Computed values

We ran RPA@r2SCAN on Ta₂W₃Ru₄ (space group P-3m1, No. 164) (remark: doubtful: it includes the strain energy of another functional's geometry) and found that its formation energy from the elements is 0.0 eV per atom.
When NaFeP (space group P4/nmm, No. 129) is calculated with MACE-MPA-0 (machine-learned potential), the formation energy from the elements is -0.5 eV per atom.
When RuCoCuAl (space group P4mm, No. 99) is calculated with DFT (r2SCAN), the volume per atom is 12 A^3/atom.
When tetragonal CaTiO₃ (space group I4/mcm, No. 140) (uniaxial strain ∥ [110]: +1.5%) is calculated with SOGGA11 (remark: doubtful), the harmonic average of the effective mass of holes over crystal directions is 1.961 m₀.
When Gd₃Ag₃Si₂Ge (space group P-62m, No. 189) is calculated with DFT (PBEsol), the a-axis length is 7.009 Å, the lattice parameter c is 4.216 Å, the ρ is 8.556 g/cc and the mean NN distance is 2.762 Å.
We ran MACE-MPA-0 (machine-learned potential) on Ni₂CoAl₃ (space group P3m1, No. 156) and found that its elastic stiffness coefficient c44 is 54.18 GPa, its νH is 0.329, its polycrystalline longitudinal elastic wave velocity vl is 6.090 km s⁻¹, its aggregate shear-wave velocity VS is 3.073 km s⁻¹ and its ΘD (elastic) is 438.6 K.
When Fe₃SiO (space group Cmcm, No. 63) is calculated with DFT (PBEsol), the volume per atom is 10 A^3/atom.
When Mn₂Ni₃Au₃ (space group Pmmm, No. 47) is calculated with HISS (remark: doubtful: it relaxed to a cell whose proportions differ from the given one's by over 8%), the total magnetic moment per atom is 1.5 μ_B/atom.
When IrCo₆Ni₅ (space group Cmmm, No. 65) is calculated with DFT (PBEsol), the formation energy from the elements is 0.0 eV per atom.
When HfCoGe (space group Pnma, No. 62) (ε_biax = -1.2% in the (001) plane) is calculated with DFT (PBEsol), the E_strain is 3.706 meV/atom and the mean in-plane normal stress in the tension-positive convention is -3.242 GPa.
We ran DFT (r2SCAN) on AgAlS2 (space group Pna21) (+1.5% uniaxial strain along [001]) and found that its volume per atom is 21 A^3/atom. Experiment gives unstrained AgAlS2 (P3m1) a volume of 18.14 Å³/atom (diffraction).
When Ba₂IrAl (space group R3m, No. 160) is calculated with PET-OMat-S (machine-learned potential), the volume per atom is 37 A^3/atom.
When Ca₂NF (space group Fd-3m, No. 227) is calculated with PET-MAD-S 1.6 (machine-learned potential), the VRH shear modulus G is 51.85 GPa, the modulus of elasticity (Hill average) is 125.8 GPa, the elastic stiffness coefficient c11 is 130.4 GPa, the elastic stiffness coefficient c12 is 44.65 GPa, the elastic stiffness coefficient c44 is 58.88 GPa and the νH is 0.214.
We ran SevenNet-l3i5 (machine-learned potential) on V₃NbNi₂ (space group P4/mmm, No. 123) and found that its VRH shear modulus G is 37.81 GPa, its modulus of elasticity (Hill average) is 106.4 GPa, its elastic stiffness coefficient c11 is 198.8 GPa, its elastic stiffness coefficient c12 is 176.1 GPa, its elastic stiffness coefficient c13 is 174.1 GPa and its elastic stiffness coefficient c33 is 297.1 GPa.
We ran mBEEF on C₈H₁₈N₂S₄ (space group C2/m, No. 12) (remark: doubtful: it includes the strain energy of another functional's geometry) and found that its formation energy from the elements is -0.1 eV per atom.
We ran optB88-vdW on C6H10Cl4N4Pt (space group P-1) (at 2 GPa) and found that its CBM effective mass is 2.38 m₀.
We ran DFT (r2SCAN) on CaNiCl₆ (space group R-3, No. 148) and found that its elastic stiffness coefficient c33 is 59.27 GPa, its elastic stiffness coefficient c44 is 18.66 GPa, its polycrystalline longitudinal elastic wave velocity vl is 4.198 km s⁻¹, its aggregate shear-wave velocity VS is 2.210 km s⁻¹ and its ΘD (elastic) is 258.7 K.
We ran hybrid DFT (HSE06) on Tl₂AgRhCl₆ (space group Fm-3m, No. 225) and found that its theoretical lowest direct band-gap energy E_dir is 2.181 eV.
We ran hybrid DFT (HSE06) on KInSe₂ (space group R-3m, No. 166) and found that its lowest zone-centre optic mode frequency (negative when imaginary) is 88.32 cm⁻¹.
We ran hybrid DFT (HSE06) on CoMgIn₃ (space group Pm-3m, No. 221) and found that its theoretical band gap is 0.0 eV.
We ran DFT (r2SCAN) on trirutile MgTa₂O₆ and found that its theoretical band gap is 3.4 eV. When it is measured, the optical gap is 4.28 eV (at an unstated temperature, from the absorption edge in transmission, on a single crystal).
When CoAg₃ (space group Pm-3m, No. 221) is calculated with hybrid DFT (HSE06), the lowest zone-centre optic mode frequency (negative when imaginary) is 108.7 cm⁻¹.
We ran DFT (r2SCAN) on TiV₁₅ (space group Pm-3m, No. 221) and found that its theoretical band gap is 0.0 eV.
When NbTaGe (space group I4/mmm, No. 139) is calculated with WC, the density of states within about 0.2 eV of the Fermi energy is 0.560 states/eV per atom.
We ran DFT (PBEsol) on Ta₅W₄Ru (space group P4/mmm, No. 123) and found that its volume per atom is 16 A^3/atom.
When CsRb₂RhO₄ (space group I-4m2, No. 119) (uniaxial strain ∥ [001]: -3%) is calculated with hybrid DFT (HSE06), the a-axis length is 6.634 Å, the lattice parameter c is 7.536 Å, the ρ is 4.713 g/cc, the mean NN distance is 2.268 Å, the shortest O nearest-neighbour distance is 1.838 Å and the distance from oxygen to the furthest atom in its first coordination sphere is 1.838 Å.
We ran DFT (PBEsol) on MnNi₅Ga₄ (space group P4/mmm, No. 123) and found that its compression modulus is 176 GPa.
We ran v2-sregTM on Nb₃CoNi₂Si₃ (space group P3m1, No. 156) (ε_biax = -1% in the (0001) plane) (remark: doubtful: the average over energy may be far from the value at the Fermi level itself, and can even change the other way) and found that its density of states within about 0.2 eV of the Fermi energy is 0.534 states/eV per atom.
We ran PBEsol+D3 on PbSr₄O₅ (space group C2/m, No. 12) (remark: doubtful) and found that its harmonic average of the effective mass of holes over crystal directions is 3.590 m₀.
We ran OFR2 on Ge3Si3C4 (space group Imm2) (+2.25% shear strain between [010] and [100]) and found that its density of states within about 0.2 eV of the Fermi energy is 0.126 states/eV per atom.
When MoGaO2 (space group R-3m) is calculated with DFT (r2SCAN), the a-axis length is 2.771 Å, the lattice parameter c is 20.42 Å, the ρ is 7.254 g/cc and the mean NN distance is 2.056 Å.
When Na₂PtC₆N₆ (space group P-31m, No. 162) (ε_biax = +1.5% in the (0001) plane) is calculated with SCAN, the CBM effective mass is 3.43 m₀.